MnWO4 (P2/c) | DFT-PBE (remark: the highest of several in any direction) | longitudinal optical phonon frequency at the Γ point: 795 cm-1
YNiSi₃ (Cmmm) | DFT-PBE | mean atomic volume: 16.4 Å³ per atom [experiment: YNiSi3 (Amm2): volume = 16.59 Å³/atom (diffraction)]
Sr₂ZnSn₂OS₆ (P4̄2₁m) | rVV10 | mean atomic volume: 25.3 Å³ per atom
B20 CoSi (P2₁3) | DFT-r2SCAN | a-axis lattice constant: 4.379 angstrom [experiment: a = 4.433 Å (single crystal, X-ray diffraction)]
rocksalt TiN (Fm3̄m) | rVV10 (remark: the same as without the splitting, since it is a metal in rVV10) | NAC-corrected ω_max at Γ: 496 cm-1
Fe₂CoGa (F4̄3m) | r²SCAN+D4 | total magnetic moment per atom: 1.59 μB/atom [experiment: Fe2CoGa (L2_1, Fm-3m): saturation moment per atom = 1.27 μB]
L12 FeNi3 (Pm-3m) | DFT-r2SCAN | total magnetic moment per atom: 1.33 μB/atom [experiment: saturation moment per atom = 1.22 μB (single crystal, 300 K, atomically ordered, volume magnetization)]
monoclinic double perovskite Sr₂YNbO₆ | PBE+D3 | a-axis lattice constant: 5.798 angstrom | lattice parameter b: 5.888 angstrom | unit-cell parameter c: 10.058 angstrom | β: 124.99 °
Ba₂BiInSe₅ (Cmc2₁) | DFT-r2SCAN | heat of formation: -1.44 eV atom⁻¹
bcc Fe (Im-3m) | r²SCAN0 | total magnetic moment per atom: 2.88 μB/atom [experiment: saturation moment per atom = 2.216 μB (near 0 K)]
NaSmP₂S₆ (P2₁/c), based on the r2SCAN crystal structure | LC-ωPBE (remark: 4f levels left out) | computed E_g^dir: 9.00 eV
Hf₂Au (I4/mmm) | DFT-PBEsol | a-axis lattice constant: 3.209 angstrom | unit-cell parameter c: 11.556 angstrom [experiment: a = 3.231, c = 11.606 Å (X-ray powder diffraction)]
ThSi (Pnma) | DFT-HSE06 | mean atomic volume: 24.2 Å³ per atom [experiment: volume = 24.08 Å³/atom (diffraction)]
chalcopyrite CuGaS₂ | BLYP | heat of formation: -0.61 eV atom⁻¹
Ba₃ThSe₇ (Imm2) | r²SCAN, corrected for spin-orbit coupling | heat of formation: -1.92 eV atom⁻¹
ErBiW₂O₉ (Pnma) | r²SCANh (remark: 4f levels left out) | computed E_g^dir: 4.27 eV
L12 NbRh₃ | DFT-HSE06 | a-axis lattice constant: 3.844 angstrom [experiment: a = 3.865 Å (diffraction)]
rock-salt VO (Fm-3m) | vdW-DF2 | heat of formation: -1.98 eV atom⁻¹ [experiment: formation enthalpy = -431 kJ/mol (NaCl type)]
BeAlSiO₄(OH) (P2₁/c) | vdW-DF2 | a-axis lattice constant: 4.718 angstrom | lattice parameter b: 14.607 angstrom | unit-cell parameter c: 4.864 angstrom | β: 100.49 ° [experiment: c = 4.633 Å (euclase, monoclinic, single crystal, 300 K, P21/a setting, single-crystal XRD, on the paper's own axes)]
PdH (Fm3̄m) | vdW-DF-cx | heat of formation: -0.08 eV atom⁻¹
MgIn₂S₄ (Imma) | r²SCAN0 (remark: in the model cell's axes, which needn't be the real crystal's) | single-crystal elastic constant C11: 138 GPa | single-crystal elastic constant C12: 40.5 GPa | single-crystal elastic constant C13: 69.1 GPa | single-crystal elastic constant C33: 104 GPa | single-crystal elastic constant C44: 45.0 GPa | single-crystal elastic constant C66: 17.7 GPa
perovskite NaMnF₃ | r²SCANh (remark: in its own antiferromagnetic order) | total magnetic moment per atom: 0.00 μB/atom
Dy₄GaSbS₉ (Aea2) | optB86b-vdW | a-axis lattice constant: 13.450 angstrom | lattice parameter b: 13.737 angstrom | unit-cell parameter c: 13.964 angstrom [experiment: a = 13.476, b = 13.81, c = 14.011 Å (293 K, diffraction, on the paper's own axes)]
scheelite-type SrMoO4 (I41/a) | vdW-DF-cx | a-axis lattice constant: 5.395 angstrom | unit-cell parameter c: 11.951 angstrom [experiment: a = 5.396, c = 12.023 Å (scheelite, 303 K, X-ray powder diffraction)]
IrGe (Pnma) | r²SCANh | mean atomic volume: 15.4 Å³ per atom [experiment: volume = 15.37 Å³/atom (diffraction)]
YCrO₄ (I4₁/amd) | r²SCAN+rVV10 | total magnetic moment per atom: 0.17 μB/atom
fayalite (Fe₂SiO₄) | HSEsol | mean atomic volume: 10.7 Å³ per atom [experiment: volume = 10.94 Å³/atom (153 K, diffraction)]
A15 V₃Ge | vdW-DF2 | heat of formation: -0.15 eV atom⁻¹ [experiment: formation enthalpy = -141.2 kJ/mol (cubic, 298 K)]
RbBa2P5O15 (Pc), on the r2SCAN structure | DD-RSH-CAM with spin-orbit coupling | computed bandgap: 9.97 eV
rock-salt EuSe (Fm-3m) | DFT-r2SCAN | atomisation energy per atom: 4.71 eV atom⁻¹ [experiment: cohesive energy = 861.8 kJ/mol (atomisation enthalpy at 298.15 K, weighted average of three measurements, Knudsen effusion mass spectrometry)]
C15 ZrCo₂ (Fd3̄m) | vdW-DF3-opt2 | local spin moment on Zr: 0.00 μ_B | local spin moment on Co: 0.00 μ_B
helvine (Be₃Mn₄Si₃O₁₂S) | DFT-PBEsol | mean atomic volume: 12.1 Å³ per atom [experiment: volume = 12.14 Å³/atom (diffraction)]